First-principles data

* monoclinic ordered Zr$_{0.5}$Ti$_{0.5}$VN (Pm, #6): AM05 computed band gap 0.00 eV
* rock-salt BaO (Fm-3m): HSE06 computed band gap 3.34 eV [experimental value: band gap = 3.95 eV]